Computed values

1. CaZnSiTe4 (space group I-4): DFT-r2SCAN ΔH<sub>f</sub> -0.7 eV/atom
2. AuMnS2 (space group R-3m), on the lattice of AuCoS2: DFT-HSE06 max. atomic spin moment m<sub>s</sub> 2.066 Bohr magnetons
3. ordered AlP<sub>0.4</sub>As<sub>0.6</sub> (space group I-4m2): DFT-r2SCAN (remark: without LO-TO splitting) top zone-centre optical mode 451 cm^-1
4. ordered Ba<sub>0.8</sub>Ca<sub>0.2</sub>Te (space group I4/mmm), under biaxial strain of +2.4% in the (110) plane: DFT-HSE06 calculated lowest direct band-gap energy E<sub>dir</sub> 2.325 eV, strain energy per atom 10.91 meV/atom, average in-plane stress (tensile positive) 1.634 GPa
5. AgMnInS<sub>3</sub> (space group P1), under biaxial strain of +1% in the (001) plane: DFT-PBEsol net magnetization 0.0 μB/atom
6. SrTa<sub>2</sub>O<sub>6</sub> (space group C2/m): DFT-HSE06 calculated lowest direct band-gap energy E<sub>dir</sub> 5.711 eV [observed: SrTa2O6 (orthorhombic, Pnma): band gap 4.4 eV]
7. GeSn2 (space group P3m1), +3% uniaxial strain along [0001]: DFT-r2SCAN mean lateral strain ε<sub>lat</sub> -0.619 %
8. B2 RuAl, under biaxial strain of +0.75% in the (110) plane: PET-MAD-S 1.6 (machine-learned potential) cell volume per atom 13 Å³ per atom [observed: unstrained RuAl (Pm-3m): volume 13.39 Å³/atom (diffraction)]
9. PbCd3TeSSe2 (space group Cm): PBEsol+D3(BJ) ΔH<sub>f</sub> -0.4 eV/atom
10. Ti<sub>2</sub>AlAg (space group P4/mmm): AM05 softest optical mode frequency at q = 0 (negative if unstable) 161.4 cm^-1
11. Ca2AuN (space group No. 166): DFT-HSE06 cell volume per atom 21 Å³ per atom [observed: Ca2AuN (Cmcm): volume 19.89 Å³/atom (diffraction)]
12. Pb<sub>2</sub>SnSSe<sub>2</sub> (space group Imm2): DFT-PBEsol softest optical mode frequency at q = 0 (negative if unstable) 26.30 cm^-1
13. Cs<sub>2</sub>Rb<sub>2</sub>BeAsP (space group R3m), (0001) biaxial strain, ε<sub>∥</sub> = +2.25%, ε<sub>⊥</sub> = 0: r2SCAN+D3(BJ)-ATM (remark: without LO-TO splitting) top zone-centre optical mode 825 cm^-1
14. CuHg<sub>2</sub>GaS<sub>4</sub> (space group I-4): MVS calculated lowest direct band-gap energy E<sub>dir</sub> 0.773 eV
15. BaMnSO (space group P2<sub>1</sub>/m), under biaxial strain of +2% in the (010) plane: r2SCAN+rVV10 cell volume per atom 20 Å³ per atom
16. GaBrCl2 (space group P1): rVV10 (remark: without LO-TO splitting) top zone-centre optical mode 277 cm^-1
17. Tl<sub>6</sub>MoO<sub>12</sub> (space group R-3): DFT-PBEsol bulk modulus K 132 GPa
18. WTi<sub>2</sub>Al (space group P4<sub>2</sub>/mmc), lattice fixed to that of WMo<sub>2</sub>Al: DFT-HSE06 DOS within ~0.2 eV of E<sub>F</sub> 1.085 states/eV per atom
19. Sc<sub>2</sub>HfIr<sub>2</sub> (space group P-3m1), +2.25% uniaxial strain parallel to [11-20]: DFT-PBEsol DOS within ~0.2 eV of E<sub>F</sub> 0.597 states/eV per atom, strain energy per atom 4.341 meV/atom, uniaxial stress σ (positive in tension) 3.184 GPa
20. Hf3TiO8 (space group Immm), on the lattice of Hf3SiO8: WC calculated lowest direct band-gap energy E<sub>dir</sub> 2.830 eV
21. ZnHg3Se4 (space group R3m): MACE-MPA-0 (machine-learned potential) cell volume per atom 29 Å³ per atom
22. Ba3Fe2S6 (space group I4/mmm): DFT-r2SCAN (remark: not the ground state) cell volume per atom 25 Å³ per atom
23. Zr<sub>2</sub>Ru (space group I4/mmm): DFT-r2SCAN DOS within ~0.2 eV of E<sub>F</sub> 0.890 states/eV per atom, mean Fermi speed 3.658 10⁵ m/s, intraband plasma frequency ω<sub>p</sub> (isotropic average) 4.532 eV, in-plane Drude plasma frequency 5.104 eV, c-axis Drude plasma frequency 3.082 eV, product of resistivity and electron mean free path, averaged over directions 10.33 10⁻¹⁶ Ω m²
24. ScCuO<sub>2</sub> (space group C2/m): DD-r2SCANH calculated band gap E<sub>g</sub> 4.0 eV [observed: ScCuO2 (phase not stated): optical gap 3.3 eV]
25. Ag2ZnGeS2Se2 (space group Fmm2): DFT-PBEsol cell volume per atom 22 Å³ per atom
26. Sc<sub>2</sub>InN<sub>3</sub> (space group P2/m): DFT-r2SCAN θ<sub>D</sub> from elastic constants 701.2 K
27. SrSe<sub>3</sub> (space group P-42<sub>1</sub>m): DFT-r2SCAN directionally averaged hole effective mass (harmonic mean) 1.231 mₑ
28. Mo<sub>2</sub>CuGa (space group Pmmm), lattice fixed to that of V<sub>2</sub>CuGa: DFT-PBEsol (remark: doubtful) softest optical mode frequency at q = 0 (negative if unstable) 32.38 cm^-1
29. Sc3CoAl4 (space group Im-3m): DFT-PBEsol DOS within ~0.4 eV of E<sub>F</sub> 0.928 states/eV per atom, spin polarisation of the electronic states near the Fermi level -30.16 %, largest normal-mode wavenumber at the simulation cell's Brillouin-zone center 377.5 cm^-1, max. atomic spin moment m<sub>s</sub> 1.066 Bohr magnetons
30. YHf<sub>2</sub>N<sub>3</sub> (space group P-3m1): r2SCAN+SOC DOS within ~0.2 eV of E<sub>F</sub> 0.242 states/eV per atom
31. La3Ga2 (space group I4/mmm), -1.5% biaxial strain in the (001) plane: r2SCAN+SOC DOS within ~0.2 eV of E<sub>F</sub> 1.058 states/eV per atom, strain energy per atom 1.821 meV/atom, average in-plane stress (tensile positive) -0.686 GPa
32. K2RhO2F (space group P-3m1): optB88-vdW (remark: without LO-TO splitting) top zone-centre optical mode 494 cm^-1